Calculated properties

At the r2SCAN level, Li$_2$PbSnCl$_6$ (#146) shows a V/N of 24.8 Å3/atom.
At the PBEsol level, eta-AuSn$_4$ (#68) (under uniaxial strain of +0.8% in the [100] direction) shows a V/N of 24.9 Å3/atom. In experiments on unstrained AuSn4 (Aea2), the volume is 24.84 Å³/atom (diffraction).
According to rVV10, ZnCu$_3$O$_4$ (#25) (remark: doubtful) has a V/N of 11.3 Å3/atom.
At the HSE06 level, Sr$_2$PdCu (#160) ((11$\bar{2}$0) in-plane biaxial strain of -3%) shows a V/N of 31.6 Å3/atom.
According to PET-OMAD-S+D3(BJ) (machine-learned potential), GaBrI$_2$ (#12) (pressure: 4.5 GPa) has a V/N of 28.8 Å3/atom.
At the MACE-MPA-0 (machine-learned potential) level, zinc-blende BeO shows a V/N of 7.0 Å3/atom. In the lab, BeO (P63mc) shows a volume of 6.90 Å³/atom (diffraction).
According to r²SCAN+D4, KAgF$_2$ (#194) has a V/N of 16.2 Å3/atom.
At the PBEsol level, BaCaBO3F (P-6) shows a V/N of 14.6 Å3/atom.
According to PBEsol, ordered ZnS$_{0.5}$Te$_{0.5}$ (#115) (under uniaxial strain of +1.6% in the [001] direction) has a V/N of 23.4 Å3/atom.
According to Tersoff (force field), ordered Ge$_{0.125}$Si$_{0.875}$ (#115) ((001) in-plane biaxial strain of +1.5%) has a V/N of 20.6 Å3/atom.
At the HSE06 level, Ti$_2$Ge (#140) shows a V/N of 16.0 Å3/atom.
According to r2SCAN, ordered Cd$_{0.5}$Hg$_{0.25}$Zn$_{0.25}$Te$_{0.25}$Se$_{0.5}$S$_{0.25}$ (#6) has a V/N of 27.8 Å3/atom.
At the HSE06 level, Sr$_2$SnSiGe (#6) shows a V/N of 27.8 Å3/atom.
At the MS0 level, Zr$_2$CoGe (#11) shows a V/N of 17.5 Å3/atom.
According to PBEsol, ordered RhCd$_{0.5}$Hg$_{1.5}$ (#65) has a V/N of 17.5 Å3/atom.
At the MACE-MPA-0 (machine-learned potential) level, AlTaO$_4$ (#12) shows a V/N of 12.2 Å3/atom. Experiment gives AlTaO4 (C2/m) a volume of 11.73 Å³/atom (diffraction).
At the r2SCAN level, MgCd$_2$Zn$_4$O$_7$ (#8) ((001) in-plane biaxial strain of +0.5%) shows a V/N of 10.7 Å3/atom.
According to r2SCAN, Pb$_4$ZnCuO$_6$ (#12) has a V/N of 15.6 Å3/atom.
At the r2SCAN level, MgAl$_2$Se$_4$ spinel shows a V/N of 22.2 Å3/atom.
At the HSE06 level, CaAg2Ga (R-3m) shows a V/N of 22.5 Å3/atom.
At the PET-OMAD-S (machine-learned potential) level, BaAl$_2$H$_2$ (#164) shows a V/N of 17.7 Å3/atom.
At the PBEsol level, FeCo$_3$B$_2$ (#42) shows a V/N of 8.5 Å3/atom.
At the r2SCAN level, zinc-blende BeSe ((001) in-plane biaxial strain of +1%) shows a V/N of 17.4 Å3/atom.
According to SevenNet-0 (machine-learned potential), NiCuIn$_4$ (#123) has a V/N of 20.9 Å3/atom.